Calculated properties

HSEsol gives Cs2NaInCl6 (Fm-3m) a calculated Eg^dir of 4.58 eV, a D_calc of 3.55 g/cc and an energy relative to competing phases of -21 meV atom⁻¹. Experimentally, Cs2NaInCl6 (Fm-3m) has an optical gap of 4.9 eV (powder, UV-vis absorption). HSE06 predicts that OsSbSe (P21/c) has a calculated Eg^dir of 1.96 eV. LAK gives ZnKP (P63/mmc) a calculated Eg^dir of 1.60 eV. HSE06 predicts that K2NaIF2 (P4/mmm) has a calculated Eg^dir of 5.39 eV. HSE06 predicts that ZrLiSe2Cl (P-3m1) has a calculated Eg^dir of 1.90 eV. HSE06 predicts that CaO2 (Pnma) has a calculated Eg^dir of 5.26 eV. HSE06 predicts that ZrNaCsS3 (Cmcm) has a calculated Eg^dir of 2.80 eV. r2SCAN+U predicts that γ-MnO2 (C2/m) has a calculated Eg^dir of 1.42 eV. Experiment gives MnO2 (β, P42/mnm) a band gap of 0.26 eV. HSE06 predicts that Cs3AsCl6 (Fm-3m) has a calculated Eg^dir of 4.27 eV. PBE gives CuKTe (P63/mmc) a calculated Eg^dir of 0.56 eV. HSE06 predicts that PbS2 (I4/mcm) has a calculated Eg^dir of 1.37 eV. HSE06 predicts that CaLiN (Pnma) has a calculated Eg^dir of 2.40 eV. r2SCAN+U gives Re3MnLiO12 (P1) a calculated Eg^dir of 3.12 eV. HSE06 gives Cr2PbTl2O8 (R-3m) a calculated Eg^dir of 3.23 eV. HSE06 gives Ba2PtO2 (R-3m) a calculated Eg^dir of 2.77 eV, a D_calc of 6.94 g/cc and an energy relative to competing phases of 45 meV atom⁻¹. r2SCAN gives CsMnVO4 (F-43m) a calculated Eg^dir of 2.39 eV. r2SCAN+rVV10 predicts that Zn2(Se2)2·11H2O (P21) has a calculated Eg^dir of 2.13 eV. HSE06 gives InLiCs2F6 (Fm-3m) a calculated Eg^dir of 7.75 eV, a D_calc of 4.95 g/cc and an energy relative to competing phases of 30 meV atom⁻¹. HSE06 predicts that TiSrSiO5 (C2/c) has a calculated Eg^dir of 4.60 eV. HSE06+D3 predicts that Sc2BiCsSe6 (Cm) has a calculated Eg^dir of 2.02 eV, a D_calc of 5.62 g/cc and an energy relative to competing phases of 63 meV atom⁻¹. r2SCAN+U predicts that CoSr2O4 (P21) has a calculated Eg^dir of 1.82 eV. r2SCAN+D4 gives NH3Br (Cm) a calculated Eg^dir of 3.90 eV. r2SCAN+D4 predicts that PTeO4F (P-1) has a calculated Eg^dir of 4.93 eV. r2SCAN+U gives Fe2CuLi6O10 (P-1) a calculated Eg^dir of 0.54 eV. HSE06+D3 predicts that BiAgSeBr2 (C2/m) has a calculated Eg^dir of 2.23 eV, a calculated band gap with SOC of 1.53 eV, a D_calc of 6.89 g/cc and an energy relative to competing phases of 18 meV atom⁻¹. r2SCAN+rVV10 predicts that Mn4MgTe5 (P63/mmc) has a calculated Eg^dir of 1.43 eV. HSE06 gives CaPtO3 (Cmcm) a calculated Eg^dir of 3.21 eV. r2SCAN predicts that K2AgF4 (P21/c) has a calculated Eg^dir of 1.17 eV. r2SCAN+U predicts that Mn3O5 (P2/c) has a calculated Eg^dir of 0.15 eV. r2SCAN predicts that ordered Cd0.5Zn0.5B2S4 (P-4) has a calculated Eg^dir of 3.31 eV. HSE06 predicts that SrLi2Cl4 (I-42m) has a calculated Eg^dir of 6.30 eV. HSE06 predicts that FeSeS (P213) has a calculated Eg^dir of 1.84 eV.